First-principles data

PBE run on B3 zirconium monocarbide finished: average volume per atom = 16.5 Å^3/atom; vs measured: ZrC (Fm-3m): volume = 12.98 Å³/atom (298 K, diffraction)
PBEsol run on Sn3Ge3N8 in Pm, #6 finished: electron band mass = 0.17 m_0
AM05 run on NaBBr4 in Cmcm, #63 finished: electron band mass = 0.41 m_0
PET-OMAD-S (machine-learned potential) run on tellurium in P4/mmm, #123 finished: bulk modulus K = 50 GPa; vs measured: Te (hexagonal, P3121): bulk modulus = 23.02 GPa
PBE run on Mn2PtNi5 intermetallic in Pmmm, #47, +1% uniaxial strain along [100] finished: magnetization M = 1.16 μB/atom
PBEsol run on Al2AsP in R3m, #160, +1.5% biaxial strain in the (11-20) plane, other dimensions held finished: computed VBM–CBM gap = 1.16 eV
EAM (force field) run on TiTaW2Co12 intermetallic in Amm2, #38, -0.75% biaxial strain in the (001) plane finished: average volume per atom = 12.3 Å^3/atom
PBE+D3(BJ) run on zinc(II) selenide in P4/nmm, #129 finished: average volume per atom = 21.5 Å^3/atom; vs measured: ZnSe (F-43m): volume = 22.55 Å³/atom (diffraction)
PBE run on strontium diiodide in Pnma, #62, +0.75% uniaxial strain along [100] finished: average volume per atom = 45.1 Å^3/atom; vs measured: unstrained SrI2 (Pnma): volume = 42.38 Å³/atom (diffraction)
PBEsol run on lead monoxide in Fm-3m, #225 finished: average volume per atom = 17.1 Å^3/atom; vs measured: PbO (P4/nmm): volume = 19.65 Å³/atom (30 K, diffraction)
PET-OMat-S+D3(BJ) (machine-learned potential) run on cadmium zinc sulfide (CdZnS2) in P3m1, #156 finished: average volume per atom = 22.2 Å^3/atom
r²SCAN run on MgAl in P4/mmm finished: C13 = 40.69 GPa, C33 = 108.1 GPa, C44 = 37.54 GPa, VRH Poisson's ratio = 0.245, polycrystalline longitudinal sound velocity = 6.988 km s⁻¹, transverse acoustic velocity vT in polycrystalline form = 4.062 km s⁻¹